According to DFT (PBEsol), Cs3SeO4F (I4/mcm) has a calculated band gap of 4.17 eV.
According to TPSSh, rhombohedral SbRhF6 (No. 148) has a calculated band gap of 2.72 eV.
According to HSE06 hybrid DFT, Mn2N (Pnnm) (+1% biaxial strain in the (001) plane) has a calculated band gap of 0.00 eV.
According to DFT (PBEsol), orthorhombic Ba3S (No. 67) has a calculated band gap of 0.00 eV.
According to HSE06 hybrid DFT, monoclinic SrCaAg2O4 (No. 15) has a calculated band gap of 1.56 eV.
According to HSE06 hybrid DFT, tetragonal SrCrO2 (No. 123) has a calculated band gap of 2.03 eV.
According to DFT (PBEsol), BaCa2NP (P4/mmm) has a calculated band gap of 0.00 eV.
At the LC-ωPBE level, CoRh3Sb4S4 (R3) shows a calculated band gap of 5.75 eV.
At the DFT-LDA level, CdPb2ZnO4 (Imm2) (at 5 GPa) shows a calculated band gap of 1.03 eV.
At the HSEsol level, orthorhombic SrHfO3 (strontium hafnium oxide) (No. 63) shows a calculated band gap of 4.88 eV. Measurements on SrHfO3 (cubic perovskite, Pm-3m) find a band gap of 6.1 eV.
At the DFT (PBEsol) level, tetragonal CrPt5P (No. 123) (spins ferromagnetic) shows a calculated band gap of 0.00 eV.
At the HSE06 hybrid DFT level, YGaSnSi (P4/mmm) (+3% biaxial strain in the (110) plane) shows a calculated band gap of 0.00 eV.
At the HISS level, orthorhombic Ta3Ti2W3 (No. 71) (+0.8% uniaxial strain along [001]) shows a calculated band gap of 0.00 eV.
At the DFT (PBEsol) level, hexagonal Zr3PdNiCuAl3 (No. 174) (+1.5% biaxial strain in the (11-20) plane, other dimensions held) shows a calculated band gap of 0.00 eV.
At the DFT (PBEsol) level, trigonal Sr3Al3Si2SbO14 (No. 150) shows a calculated band gap of 4.06 eV.
At the N12-SX level, tetragonal Ni2Mo2Si3Ge (No. 99) shows a calculated band gap of 0.00 eV.
According to PBE0, tetragonal GdBi2O4Cl (No. 123) has a calculated band gap of 3.04 eV. Experiment gives it a band gap of 2.34 eV (powder, diffuse reflectance).
According to HSE06 hybrid DFT, PtV2Ge4 (R-3m) (on the lattice of PtNi2Ge4) has a calculated band gap of 0.00 eV.
At the rSCAN level, rhombohedral BaNiGe2 (No. 166) shows a calculated band gap of 0.00 eV.
According to HSE06 hybrid DFT, trigonal In3NAs2 (No. 156) (at 3 GPa) has a calculated band gap of 0.00 eV.
At the SCAN level, orthorhombic BaAlInPo4 (No. 23) shows a calculated band gap of 0.74 eV.
At the r2SCAN meta-GGA level, tetragonal Sc4In2GaN7 (No. 107) (+2.4% uniaxial strain along [001]) shows a calculated band gap of 0.59 eV.
According to HSE06+D3, monoclinic C6Br4O6Ru2 (No. 12) (+1.2% shear strain between [100] and [010]) has a calculated band gap of 3.55 eV.
According to DFT-LDA, CdSnBr6 (R-3) (on the lattice of CdOsBr6) has a calculated band gap of 0.86 eV.
According to BLYP, Hg4Zn3Se2Te5 (R3m) (+4.5% shear strain between [1-100] and [0001]) has a calculated band gap of 0.00 eV.
According to GLLB-SC, trigonal NaFeAlH6 (No. 149) (-0.75% biaxial strain in the (0001) plane) has a calculated band gap of 2.96 eV.
At the HSE06 hybrid DFT level, monoclinic LaTlInAsSe4 (No. 10) shows a calculated band gap of 0.00 eV.
At the r2SCAN meta-GGA level, Ru6Zn5Sn (Cmmm) (on the lattice of Ru6Al5Sn) shows a calculated band gap of 0.00 eV.
According to DFT (PBEsol), MgZn6S6Se (R3m) (at 0.5 GPa) has a calculated band gap of 1.59 eV.
According to TPSS, Hf2Ir2Co2InPb (P-4m2) has a calculated band gap of 0.00 eV.
At the PBEsol0 level, tetragonal Be4ZnTe5 (No. 119) shows a calculated band gap of 3.25 eV.
At the DD-r2SCANH level, tetragonal CsPb2F5 (No. 139) shows a calculated band gap of 6.27 eV.